(11-20)-oriented WC-type tantalum(III) nitride surface, slab thickness = 8.9 Å
functional: DFT-PBE
work function: 4.4 eV
observed: TaN (phase not stated): work function = 4.3 eV (film, approximate, gate metal)

V2CB, (110) surface slab, approx. thickness: 8 Å, orientation: {100} (parent cubic basis)
functional: DFT-PBEsol
work function: 4.6 eV

maslovite (PtBiTe), (001) slab, slab thickness = 10.1 Å
functional: DFT-PBE
work function: 4.3 eV

(110)-oriented B2 nickel monoaluminide surface, slab thickness = 10.2 Å
functional: DFT-r2SCAN
work function: 4.8 eV
observed: work function = 4.81 eV (CsCl structure (B2), (110) face, photoemission low-energy cutoff)

TaW, (100) surface slab, thickness ≈ 11 Å, Mo substituted for the outermost Ta
functional: DFT (LDA)
work function: 4.4 eV

ZnIn2S4, Bi substituting for Zn in a sheet, under +1.2% of biaxial strain in its plane, 1 in 4
functional: PBE+D3(BJ)
remark: doubtful
work function: 3.8 eV

(10-10)-oriented L11 NiCu surface, slab thickness = 5.7 Å
functional: AM05
remark: doubtful
work function: 4.7 eV

(110)-oriented CoAgAl2 surface (P4/mmm, #123), slab thickness = 4.0 Å
functional: DFT (LDA)
remark: doubtful
work function: 4.8 eV